r2SCAN meta-GGA gives rhombohedral scandium gallium oxide (Sc3GaO6) in R-3, rhombohedral (NM calculation) a cell volume per atom of 11.4 A^3/atom.
r2SCAN meta-GGA gives rhombohedral La2Pt intermetallic in R-3m, rhombohedral a cell volume per atom of 33.6 A^3/atom.
rev-vdW-DF2 predicts that rhombohedral Pr2Th3 intermetallic in R-3m, rhombohedral has a cell volume per atom of 32.6 A^3/atom.
r2SCAN meta-GGA gives hcp magnesium a cell volume per atom of 22.4 A^3/atom. As measured, it has a volume of 23.24 Å³/atom (diffraction).
r2SCAN+rVV10 gives tetragonal gadolinium palladium silicide (GdPdSi3) in I4mm, tetragonal a cell volume per atom of 17.2 A^3/atom.
r2SCAN meta-GGA gives orthorhombic ordered In0.2Ga0.8 in Imma, orthorhombic a cell volume per atom of 20.0 A^3/atom.
r2SCAN meta-GGA gives orthorhombic Na2Sn intermetallic in Cmcm, orthorhombic a cell volume per atom of 26.6 A^3/atom.
r2SCAN+rVV10 predicts that orthorhombic nickel gallium germanide (Ni4GaGe3) in Pmc2_1, orthorhombic has a cell volume per atom of 13.1 A^3/atom.
r2SCAN meta-GGA gives monoclinic SrMo2O2(P2O7)2 in P2_1/c, monoclinic a cell volume per atom of 12.8 A^3/atom.
r2SCAN+rVV10 gives tetragonal silver mercury indium telluride (Ag3Hg2In3Te8) in P-4, tetragonal a cell volume per atom of 33.8 A^3/atom.
r2SCAN+rVV10 predicts that cubic Sc4Bi3 intermetallic in I-43d, cubic has a cell volume per atom of 25.0 A^3/atom.
r2SCAN meta-GGA gives tetragonal palladium zinc antimonide (Pd9ZnSb2) in P4/mmm, tetragonal a cell volume per atom of 15.7 A^3/atom.